First-principles data

Within DFT-HSE06, BaSiP2 in No. 122 is found to have a calculated minimum direct band gap of 1.51 eV and a calculated band gap in the presence of spin-orbit coupling of 1.51 eV.
Within DFT-HSE06, Ba6Sn7S20 in No. 15 is found to have a calculated minimum direct band gap of 2.57 eV.
MnTi3O8 in No. 12 was studied in r²SCAN+U, where its calculated minimum direct band gap equals 2.24 eV.
ThV2O7 in No. 11 was studied in r²SCAN+U, where its calculated minimum direct band gap equals 3.26 eV.
Within DFT-HSE06, CaSnN2 in No. 122 is found to have a calculated minimum direct band gap of 2.31 eV and a calculated band gap in the presence of spin-orbit coupling of 2.31 eV. When CaSnN2 (R-3m) is measured, the band gap is 2.3 eV (UV-vis diffuse reflectance).
Within DFT-HSE06, LiGdCl4 in No. 88 is found to have a calculated minimum direct band gap of 5.81 eV.
Within DFT-HSE06, Ba4La2Ti3Nb2O18 in No. 166 is found to have a calculated minimum direct band gap of 3.88 eV, a calculated band gap in the presence of spin-orbit coupling of 3.87 eV, a D_calc of 6.27 g/cm3 and an energy above the convex hull of competing phases of 30 meV atom⁻¹.
Within DFT-HSE06, BeCN2 in No. 62 is found to have a calculated minimum direct band gap of 3.96 eV.
Within DFT-HSE06, GeSiH2Cl2 in Pmmn is found to have a calculated minimum direct band gap of 3.56 eV and a calculated band gap in the presence of spin-orbit coupling of 3.56 eV.
Within DFT-HSE06, Sr3GeO in No. 62 is found to have a calculated minimum direct band gap of 0.73 eV and a calculated band gap in the presence of spin-orbit coupling of 0.69 eV.
Within r²SCAN+rVV10, ordered In0.75Al0.25As in No. 215 is found to have a calculated minimum direct band gap of 0.75 eV.
Within DFT-HSE06, 6H-BN in P63mc is found to have a calculated minimum direct band gap of 8.75 eV. In the lab, BN (hexagonal (layered), P63/mmc) shows a smallest direct gap of 6.42 eV (film, 300 K, photocurrent excitation spectroscopy).
AlSBr in Pmmn was studied in DFT-HSE06, where its calculated minimum direct band gap equals 3.26 eV and its calculated band gap in the presence of spin-orbit coupling equals 2.91 eV.
CaAl2O4 in No. 11 was studied in DFT-HSE06, where its calculated minimum direct band gap equals 6.89 eV.
Within DFT-HSE06, GaZrF7 in P21/c is found to have a calculated minimum direct band gap of 8.19 eV.
Li2MgTi3O8 in No. 186 was studied in DFT-HSE06, where its calculated minimum direct band gap equals 4.17 eV.